Q: What does GLLB-SC give for magnesium germanium nitride (R-3m) ((0001) plane strained biaxially by -1.5%)?
A: The hole eff. mass (directional harmonic avg.) is 0.746 mₑ.

As measured, ZnO (P63mc) has a hole mass of 0.59 m_e (overall value).
Task: estimate the rSCAN result for ZnO (F-43m).
Answer: hole eff. mass (directional harmonic avg.) 0.503 mₑ

Q: What does PBEsol give for antifluorite Na2Se (Fm-3m) (at 0.5 GPa) (remark: doubtful)?
A: The hole eff. mass (directional harmonic avg.) is 0.730 mₑ.

Q: What does RPBE give for GeC (R-3m) (-1.2% uniaxial strain along [0001])?
A: The hole eff. mass (directional harmonic avg.) is 0.286 mₑ, the energy difference ΔE with respect to the unstrained lattice is 2.239 meV/atom and the uniaxial stress (tension positive) is -4.614 GPa.

Task: estimate the PBEsol result for fluorite cadmium fluoride (Fm-3m).
Answer: hole eff. mass (directional harmonic avg.) 2.797 mₑ

Q: What does LDA give for c-boron phosphide (external pressure of 4 GPa)?
A: The hole eff. mass (directional harmonic avg.) is 0.285 mₑ.

Task: estimate the LDA result for calcite-type scandium borate (R-3c).
Answer: hole eff. mass (directional harmonic avg.) 1.632 mₑ

Q: What does optB88-vdW give for ordered Sc<sub>0.5</sub>In<sub>0.5</sub>N (P-4m2) ((001) plane strained biaxially by +1%)?
A: The hole eff. mass (directional harmonic avg.) is 1.146 mₑ.

Experiment gives ZnS (F-43m) a hole mass of 0.59 m_e (zincblende, 300 K), a shear modulus of 33 GPa (cubic, 293 K, polycrystal average from single-crystal data), a Young's modulus of 74 GPa (polycrystal, standard CVD), a C11 of 104.6 GPa (single crystal, 300 K) and a C12 of 64.8 GPa (cubic (-43m), single crystal).
Q: What does PBE give for zinc blende ZnS?
A: The hole eff. mass (directional harmonic avg.) is 0.365 mₑ, the polycrystalline shear modulus in the Voigt-Reuss-Hill approximation is 33.12 GPa, the Hill-averaged Young's modulus is 86.00 GPa, the stiffness matrix element C11 is 98.07 GPa and the stiffness matrix element C12 is 57.53 GPa.

Task: estimate the revTPSS result for BeZnS<sub>2</sub> (P6<sub>3</sub>mc).
Answer: hole eff. mass (directional harmonic avg.) 0.552 mₑ

Q: What does TPSS give for rutile tin dioxide (P4<sub>2</sub>/mnm) (+1.5% equibiaxial strain in (001), other strain components zero)?
A: The hole eff. mass (directional harmonic avg.) is 1.454 mₑ, the energy difference ΔE with respect to the unstrained lattice is 6.133 meV/atom and the mean in-plane stress (negative in compression) is 5.361 GPa.

Q: What does RPBE give for FeSeS (P2/m) (superlattice with a 1 + 1 repeat)?
A: The hole eff. mass (directional harmonic avg.) is 0.716 mₑ.

Q: What does PBE give for AlBP2 (P3m1) (-0.5% biaxial strain in the (11-20) plane)?
A: The hole eff. mass (directional harmonic avg.) is 0.415 mₑ, the energy difference ΔE with respect to the unstrained lattice is 0.697 meV/atom and the mean in-plane stress (negative in compression) is -1.345 GPa.

Q: What does GFN1-xTB (tight binding) give for B<sub>2</sub>NP (P-4m2) ((001) plane strained biaxially by -1%)?
A: The hole eff. mass (directional harmonic avg.) is 0.434 mₑ, the energy difference ΔE with respect to the unstrained lattice is 2.802 meV/atom and the mean in-plane stress (negative in compression) is -5.208 GPa.

Q: What does PBEsol give for B3PAsSb (Imm2)?
A: The hole eff. mass (directional harmonic avg.) is 0.238 mₑ, the polycrystalline shear modulus in the Voigt-Reuss-Hill approximation is 116.0 GPa, the Hill-averaged Young's modulus is 270.5 GPa, the polycrystalline Poisson's ratio ν (Hill average) is 0.166 and the empirical Vickers hardness estimate is 17.52 GPa.

Q: What does PBEsol give for w-boron nitride (P6<sub>3</sub>mc)?
A: The hole eff. mass (directional harmonic avg.) is 0.692 mₑ.

Task: estimate the r2SCAN result for InAlO<sub>3</sub> (R3m) (remark: doubtful).
Answer: hole eff. mass (directional harmonic avg.) 1.487 mₑ

Task: estimate the SCAN result for ordered Mg<sub>0.5</sub>Zn<sub>0.5</sub>O (P-4m2) ((100) plane strained biaxially by -1%).
Answer: hole eff. mass (directional harmonic avg.) 0.923 mₑ, energy difference ΔE with respect to the unstrained lattice 1.759 meV/atom and mean in-plane stress (negative in compression) -2.350 GPa

Task: estimate the PBE result for ScYGaN<sub>3</sub> (P3m1).
Answer: hole eff. mass (directional harmonic avg.) 0.628 mₑ

In the lab, unstrained InP (F-43m) shows a hole mass of 0.6 m_e (298 K, density-of-states).
Q: What does RPBE give for zinc-blende InP (F-43m) (+0.75% biaxial strain in the (001) plane)?
A: The hole eff. mass (directional harmonic avg.) is 0.077 mₑ, the energy difference ΔE with respect to the unstrained lattice is 0.668 meV/atom and the mean in-plane stress (negative in compression) is 0.585 GPa.

Task: estimate the BLYP result for cubic BAs (F-43m) (+1.6% biaxial strain in the (111) plane).
Answer: hole eff. mass (directional harmonic avg.) 0.233 mₑ, energy difference ΔE with respect to the unstrained lattice 6.935 meV/atom and mean in-plane stress (negative in compression) 4.682 GPa

When CdIn2S4 (Fd-3m) is measured, the hole mass is 0.3 m_e.
Task: estimate the PBE result for spinel cadmium indium sulfide.
Answer: hole eff. mass (directional harmonic avg.) 1.002 mₑ

Task: estimate the r2SCAN result for rhombohedral barium titanate (remark: doubtful).
Answer: hole eff. mass (directional harmonic avg.) 1.210 mₑ

Experimentally, unstrained GaP (zincblende, F-43m) has a hole mass of 0.5 m_e (300 K).
Q: What does PBE+rVV10L give for zinc blende gallium phosphide (F-43m) ((001) plane strained biaxially by +1.5%)?
A: The hole eff. mass (directional harmonic avg.) is 0.189 mₑ, the energy difference ΔE with respect to the unstrained lattice is 3.550 meV/atom and the mean in-plane stress (negative in compression) is 1.915 GPa.